DFT (LDA) run on TiSnS2Se2 (Pm) (remark: doubtful: it includes the strain energy of another functional's geometry) finished: formation energy = -0.86 eV per atom
DFT-PBE run on CaF2-type PtGa2 finished: density of states within about 0.2 eV of the Fermi level = 0.423 states/eV per atom, mean Fermi velocity = 9.669 10⁵ m/s, Drude plasma energy (mean over directions) = 7.930 eV, resistivity times mean free path, ρλ (mean over directions) = 8.274 10⁻¹⁶ Ω m²
WC run on tetragonal SrCdF4 (P4/mmm) (remark: without LO-TO splitting) finished: highest zone-center phonon frequency = 382 cm⁻¹
HSE06@PBE run on orthorhombic Na2ZnS2 (Ibam) finished: calculated band gap = 3.39 eV
LAK run on HfTiNb2N4 (P2/m), +1.5% biaxial strain in the (001) plane finished: density of states within about 0.2 eV of the Fermi level = 0.408 states/eV per atom, energy relative to the unstrained cell = 6.876 meV/atom, mean in-plane stress, positive in tension = 6.524 GPa
DFT-r2SCAN run on trigonal ordered Na1.5Li1.5Bi (P3m1) finished: mean electron effective mass = 0.08 electron masses
PET-OMAD-S+D3(BJ) (machine-learned potential) run on hexagonal ordered W0.5Mo0.5Se2 (P-6m2), ε_biax = +2.4% in the (0001) plane finished: energy relative to the unstrained cell = 15.96 meV/atom, mean in-plane stress, positive in tension = 5.460 GPa
DFT-PBEsol run on wurtzite CdTe (P6_3mc), ε_biax = -2% in the (0001) plane finished: mean electron effective mass = 0.06 electron masses [experiment: unstrained CdTe (zincblende, F-43m): electron mass 0.1 m_e]
DFT-PBE run on orthorhombic GaAlAsSb (Pmm2), +2% [100] uniaxial strain finished: volume = 27.1 Å³ per atom
DFT-PBE run on trigonal Ru6Rh7Co (P3m1), ε_biax = -1% in the (0001) plane finished: lattice constant a = 2.688 Å, lattice constant c = 30.31 Å, density = 12.13 g/cm³, mean distance to the nearest neighbour = 2.643 Å, shortest distance from Ru to its first shell of neighbours = 2.558 Å, longest distance from Ru to its first shell of neighbours = 2.699 Å
GFN1-xTB (tight binding) run on trigonal Al3PAs2 (P3m1), -3% [11-20] uniaxial strain finished: volume = 21.2 Å³ per atom
PBE+D3(BJ) run on zinc-blende ZnO finished: volume = 12.1 Å³ per atom [experiment: ZnO (P63mc): volume 11.90 Å³/atom (298 K, diffraction)]
SevenNet-l3i5+D3(BJ) (machine-learned potential) run on monoclinic ScInAl2N4 (Pm), ε_biax = +1.5% in the (100) plane finished: energy relative to the unstrained cell = 4.685 meV/atom, mean in-plane stress, positive in tension = 3.929 GPa
PET-OMat-S (machine-learned potential) run on trigonal Sn2Ge5Si5 (P3m1) (remark: without LO-TO splitting) finished: highest zone-center phonon frequency = 430 cm⁻¹
DFT-PBE run on CaC2-type SrC2, +3% [110] uniaxial strain finished: lattice constant a = 4.169 Å, lattice constant c = 6.792 Å, density = 3.144 g/cm³, mean distance to the nearest neighbour = 1.763 Å, shortest distance from C to its first shell of neighbours = 1.262 Å, longest distance from C to its first shell of neighbours = 1.262 Å [experiment: unstrained SrC2 (CaC2 type, I4/mmm): a = 4.12, c = 6.72 Å; unstrained SrC2 (I4/mmm): density 3.26 g/cm³ (X-ray density)]
PET-OMAD-S+D3(BJ) (machine-learned potential) run on trigonal ordered In0.75Ga0.25Se (P3m1) finished: elastic constant C44 = 6.00 GPa